When Ti2CuIn in I4/mmm is calculated with DFT (r2SCAN), the volume is 17 Å³ per atom. We ran DFT (r2SCAN) on La8NiCu2 in C2/m and found that its volume is 29 Å³ per atom. When KHfS3 in C2/c, #15 is calculated with r²SCAN+rVV10, the volume is 26 Å³ per atom. We ran DFT (r2SCAN) on CrMn6Al5 in Cmmm, #65 and found that its volume is 14 Å³ per atom. We ran DFT (r2SCAN) on GeIrS in P21/c and found that its volume is 17 Å³ per atom. When Co2Ni5Pd5 in C2/m, #12 is calculated with DFT (r2SCAN), the volume is 13 Å³ per atom. When Ho12Pt7In in I4/mcm, #140 is calculated with DFT (r2SCAN), the volume is 24 Å³ per atom. As measured, it has a volume of 23.37 Å³/atom (diffraction). When Ti2Sn in Pnma, #62 is calculated with DFT (r2SCAN), the volume is 18 Å³ per atom. In the lab, Ti2Sn (P63/mmc) shows a volume of 17.81 Å³/atom (diffraction). When Ba6ZnIn5 in Cmmm is calculated with DFT (r2SCAN), the volume is 38 Å³ per atom. When Ti5VSe10 in P-1, #2 is calculated with DFT (r2SCAN), the volume is 21 Å³ per atom. We ran r²SCAN+rVV10 on Sr2TeCl2 in P-3m1, #164 and found that its volume is 32 Å³ per atom. When MgF2 in Imma, #74 is calculated with DFT (r2SCAN), the volume is 18 Å³ per atom. Experimentally, MgF2 (P42/mnm) has a volume of 10.87 Å³/atom (diffraction). We ran DFT (r2SCAN) on Ta2Co5ZnB2 in P4/mbm, #127 and found that its volume is 11 Å³ per atom. When Cs2VOF4·H2O in C2/c, #15 is calculated with r²SCAN+U, the volume is 16 Å³ per atom. We ran DFT (r2SCAN) on BaLa2(TeO6)(O2) in P-1, #2 and found that its volume is 18 Å³ per atom. We ran DFT (r2SCAN) on Li2V2Se3S in P3m1, #156 and found that its volume is 17 Å³ per atom.